DFT results

Within DFT (PBEsol), Co2Ag2GaSb [P-6m2] is found to have an atomic volume of 14.7 Å^3/atom. LuMoN3 [Ama2] was studied in WC, where its atomic volume equals 13.9 Å^3/atom. Within DFT (PBEsol), Zr6CBi [R-3] is found to have an atomic volume of 20.7 Å^3/atom. rock-salt cadmium oxide was studied in SevenNet-l3i5 (machine-learned potential), where its atomic volume equals 13.7 Å^3/atom. As measured, it has a volume of 12.94 Å³/atom (diffraction).